Calculated properties

HSE06@PBE run on beta-Li3PO4 finished: calculated band gap = 7.7 eV; vs lab value: Li3PO4 (Pnma): optical gap = 8.16 eV (single crystal, 293 K, optical absorption edge at K = 100 cm-1)
PET-OMat-S (machine-learned potential) run on MgIr3N (Pm-3m) finished: longitudinal speed of sound in a polycrystal = 4.771 km/s, transverse speed of sound in a polycrystal = 2.311 km/s, elastic Debye temperature = 322.2 K
GGA-PBEsol run on ordered Mg0.5Cd0.5S (I-42d) finished: shear modulus (Hill average) = 17.65 GPa, Young's modulus (Hill average) = 48.18 GPa, elastic constant C11 = 71.88 GPa, elastic constant C12 = 52.88 GPa, elastic constant C13 = 53.35 GPa
GGA-PBE run on V3Bi3N8 (Pm) (remark: doubtful) finished: energy of formation = 0.0 eV/atom
GGA-PBE run on AlGaIn2O6 (P-6m2) finished: energy of formation = -2.0 eV/atom
GGA-PBEsol run on MoTe2, two-dimensional crystal, ε = +4.8% along the shortest lattice translation, zero transverse strain finished: energy relative to the unstrained cell = 19.43 meV/atom, uniaxial stress, positive in tension = 3.564 N/m
PBE+D3(BJ) run on ordered In0.5Al0.5As (P-6m2) finished: density of states within about 0.2 eV of the Fermi level = 0.473 states/eV per atom, mean Fermi velocity = 4.575 10⁵ m/s
WC run on WVTe4, two-dimensional crystal, fixed TaWTe4 cell finished: net moment = 0.2 μB/atom
GGA-PBEsol run on PbSiCO (P3m1) (remark: doubtful) finished: mean Fermi velocity = 2.091 10⁵ m/s
GGA-PBE run on La2KRbTe4 (C2/m), ε_[001] = +1.5%, uniaxial finished: longest distance from K to its first shell of neighbours = 3.667 Å, mean transverse strain = -0.418 %
DFT-LDA run on Zr2RuNiSi2 (R-3m) finished: density = 6.535 g/cm³, mean distance to the nearest neighbour = 2.486 Å, lattice constant a = 3.914 Å, lattice constant c = 22.89 Å, mean distance from the Zr site to its 7 nearest neighbours = 2.704 Å
SCAN run on ordered Ta0.6Nb0.4C (C2/m), +2.4% (001) biaxial strain, out-of-plane dimension fixed finished: calculated band gap = 0.0 eV
DFT-LDA run on CaF2 (Fm-3m), under biaxial strain of -1% in the (111) plane (remark: without LO-TO splitting) finished: top optical phonon = 346 cm-1; vs lab value: unstrained CaF2 (fluorite, Fm-3m): highest zone-centre phonon = 320 cm⁻¹ (Raman spectroscopy)
r²SCAN run on LaSO (Cmce) finished: calculated smallest direct gap = 2.360 eV
GLLB-SC run on ZnMg2O3 (P-6m2), ε_[1-100] = -1.2%, uniaxial finished: calculated smallest direct gap = 4.383 eV
GGA-PBEsol run on SbGaPAs (Pmm2) finished: density = 4.785 g/cm³, mean distance to the nearest neighbour = 2.469 Å, lattice constant a = 3.916 Å, lattice constant b = 4.084 Å, lattice constant c = 6.453 Å, mean distance from the Sb site to its 4 nearest neighbours = 2.736 Å
DFT-LDA run on InCuAsCl (I212121), under biaxial strain of -1% in the (100) plane finished: volume = 23 Å³/atom
GGA-PBE run on SrCl2 (Pnnm) (remark: doubtful: it includes the strain energy of another functional's geometry) finished: energy of formation = -2.5 eV/atom; vs lab value: SrCl2 (cubic, Fm-3m): formation enthalpy = -828.9 kJ/mol (298 K)
GGA-PBEsol run on Mg2AgAu (P4/mmm) finished: density of states at the Fermi level = 0.270 states/eV per atom, mean Fermi velocity = 12.16 10⁵ m/s
DFT-LDA run on ordered Si0.5Ge0.25Sn0.25 (P3m1) finished: density of states within about 0.2 eV of the Fermi level = 0.247 states/eV per atom
PW91 run on alpha-BiLi (remark: doubtful) finished: density of states within about 0.2 eV of the Fermi level = 0.339 states/eV per atom
HSE06@PBE run on ZnCdSeTe (Pm), under biaxial strain of -1% in the (001) plane finished: calculated smallest direct gap = 1.347 eV
GGA-PBE run on Na2Ca2SbAs (Pmm2) finished: energy of formation = -0.5 eV/atom
PBE+U run on MnMg4O5 (R-3m), uniaxial strain ∥ [0001]: +1.6%, transverse dimensions constant finished: largest spin moment on one atom = 4.531 μB